Calculated properties

At the r²SCAN level, ordered Mg₀.₄Zn₀.₆Se₀.₈Te₀.₂ (Imm2) (external pressure of 6 GPa) shows a maximum first-shell bond length around zinc of 2.541 angstrom and a ΔV/V_0 of -8.611 %.

According to optPBE-vdW, potassium auride (Fm3̄m) (remark: without LO-TO splitting) has a highest phonon wavenumber at q = 0 (without LO–TO splitting) of 97 cm-1.

At the HISS level, ordered TaAs₁.₅P₀.₅ (P1) shows an excess enthalpy over a mechanical mixture of C2/m TaP₂ and C2/m TaAs₂ of 9.419 meV per atom.

According to r²SCAN, GeSi5C6 (R3) has a lowest zone-center optical phonon frequency (negative if imaginary) of 231.8 cm-1, a one-third of the trace of the high-frequency dielectric tensor of 6.764, a long-wavelength index of refraction (isotropic average) of 2.601 and a linear birefringence (e-ray index minus o-ray index) of 0.061.

According to AM05, ordered AgBr₀.₂I₀.₈ (I4/mmm) (under biaxial strain of +2% in the (110) plane, other dimensions fixed) has a strain energy of 6.037 meV per atom and an average of the two in-plane principal stresses (tension taken as positive) of 1.660 GPa.

According to LDA, CsRbSn₂O₃ (R3̄m) (external pressure of 6 GPa) has a computed electronic band gap of 0.50 eV.

According to Tersoff (force field), Ge₂Si (Imm2) (-4.5% uniaxial strain parallel to [001]) has a V/N of 21.3 Å^3/atom.

According to r2SCAN+D4, γ-indium monoselenide (R3m) ((0001)-plane biaxial strain: -3%) has a strain energy of 15.49 meV per atom and an average of the two in-plane principal stresses (tension taken as positive) of -2.856 GPa.

According to r²SCAN, LaTaNbPt₂ (I4̄m2) has a V/N of 21.5 Å^3/atom.

According to HSE06, ordered In₀.₇₅Al₀.₂₅P (R3m) (+2.25% shear deformation between [112̄0] and [0001]) has a computed electronic band gap of 1.88 eV. Experimentally, In0.75Al0.25P (alloy, P63mc) has a band gap of 2.05 eV (nanostructure, 300 K, cathodoluminescence).

According to LDA, MoPt₃ (R3̄m) (remark: doubtful: it includes the strain energy of another functional's geometry) has a formation energy from the elements of -0.18 eV/atom.

At the HSE12s level, CuCd2GaSe4 (I-4) shows a bulk modulus B of 57 GPa.

At the PET-OMAD-S (machine-learned potential) level, MgCu2SiS2Se2 (C2) shows a V/N of 19.8 Å^3/atom.

According to r²SCAN, KRhO₂ (P6₃/mmc) has a computed electronic band gap of 1.72 eV.

According to PBEsol, CSi₂ (I4₁/amd) has a V/N of 12.9 Å^3/atom.

According to PBEsol, Mg₂Pd₃Zn (P4/mmm) has a ρλ figure of merit for basal-plane transport of 14.07 10⁻¹⁶ Ω m², a bulk resistivity × MFP, c direction of 10.12 10⁻¹⁶ Ω m², a Poisson's ratio (Hill) of 0.322, a speed of sound (longitudinal, polycrystalline) of 4.797 km/s, a transverse sound velocity v_t of the polycrystalline aggregate of 2.458 km/s and a Debye temperature from elastic wave velocities of 333.2 K.

At the SevenNet-l3i5+D3(BJ) (machine-learned potential) level, ordered Cd₀.₅Hg₀.₅Se₀.₅Te₀.₅ (R3m) ((0001)-plane biaxial strain: +1%) shows a lowest zone-center optical phonon frequency (negative if imaginary) of 18.23 cm-1.

At the optB88-vdW level, AgIn3Sb2Te2 (P-4m2) (+3% biaxial strain in the (001) plane) shows a strain energy of 7.613 meV per atom and an average of the two in-plane principal stresses (tension taken as positive) of 1.079 GPa.

According to HISS, AgCuBr₆ (R3̄) (remark: doubtful: a missing or small moment may come from starting with too little spin, or none) has an electronic density of states near the Fermi level (within about 0.2 eV) of 0.447 states/eV per atom.

At the HSE06 level, Ba₃PbSbSe₂Br (Immm) (remark: doubtful) shows a computed electronic band gap of 0.35 eV.

According to AM05, Ag4Pb2S2Te3Se (P1) (on the lattice of Ag4Sn2S2Te3Se) has an electronic density of states near the Fermi level (within about 0.4 eV) of 0.569 states/eV per atom.

According to MACE-MPA-0 (machine-learned potential), Ba₂SeH₂ (P3̄m1) (remark: without LO-TO splitting) has a highest phonon wavenumber at q = 0 (without LO–TO splitting) of 752 cm-1.

At the PET-OMAD-S (machine-learned potential) level, ordered Hf₁.₅Ti₂.₅In (C2) shows a bulk modulus B of 101 GPa.

At the PET-OMAD-S (machine-learned potential) level, TaPtCuZn (F4̄3m) shows an elastic stiffness constant C11 of 196.5 GPa, an elastic stiffness constant C12 of 198.6 GPa and an elastic stiffness constant C44 of 63.55 GPa.